DFT results

Task: estimate the r2SCAN0 result for rhombohedral perovskite lanthanum aluminum oxide.
Answer: computed smallest direct gap 6.713 eV
In experiments on LaAlO3 (R-3c), the band gap is 5.6 eV (perovskite).

Task: estimate the PBE+D3(BJ) result for W3MoS3Se5 [P3m1] (-2% [11-20] uniaxial strain).
Answer: computed smallest direct gap 1.359 eV

Q: What does GW (G0W0 from PBE) give for zinc blende ZnS [F-43m] (-1% [110] uniaxial strain)?
A: The computed smallest direct gap is 3.108 eV.
As measured, unstrained ZnS (sphalerite, F-43m) has a band gap of 3.6 eV.

Task: estimate the HSE06@PBE result for wurtzite zinc(II) oxide [P63mc] (-0.5% [0001] uniaxial strain).
Answer: computed smallest direct gap 2.462 eV
Experimentally, unstrained ZnO (P63mc) has a band gap of 3.44 eV (0 K).

Task: estimate the PBE0@PBE result for Ga3AlO6 [R3] (+3% (0001) biaxial strain, out-of-plane dimension fixed).
Answer: computed smallest direct gap 4.660 eV
As measured, Al0.5Ga1.5O3 (alloy, monoclinic beta, C2/m) has a band gap of 5.15 eV (film, XPS energy loss onset).

Q: What does HSE06@PBE give for In3GaN4 [C2/m] (+1.6% biaxial strain parallel to (001))?
A: The computed smallest direct gap is 1.681 eV.

Task: estimate the r2SCAN+D3(BJ) result for Zn2InAl3O8 [R-3m].
Answer: computed smallest direct gap 3.616 eV

Q: What does HSE06@PBE give for LuBiAl2O6 [P4/mmm] (pressurized to 2.5 GPa)?
A: The computed smallest direct gap is 4.608 eV.

Q: What does PBE give for Tl2BrCl [P4/mmm]?
A: The computed smallest direct gap is 1.708 eV.

Task: estimate the PBE0@PBE result for In3GaSe4 [P3m1] (+1% [0001] uniaxial strain).
Answer: computed smallest direct gap 1.709 eV

Q: What does SCAN give for cubic cesium lead tribromide (pressurized to 0.5 GPa)?
A: The computed smallest direct gap is 1.948 eV.

Task: estimate the PBE0@PBE result for Tl2CdSnTe4 [I-42m] (+0.75% [110] uniaxial strain).
Answer: computed smallest direct gap 1.680 eV

Q: What does LDA give for La2YScO6 [Amm2] (pressurized to 5 GPa)?
A: The computed smallest direct gap is 3.582 eV.

Task: estimate the HSE06@PBE result for NaMg2BO3F2 [R32] (pressurized to 5 GPa).
Answer: computed smallest direct gap 6.436 eV

Q: What does BLYP give for KBiO2 [R-3m]?
A: The computed smallest direct gap is 1.626 eV.

Task: estimate the LDA result for InAl2Sb3 [P3m1].
Answer: computed smallest direct gap 0.510 eV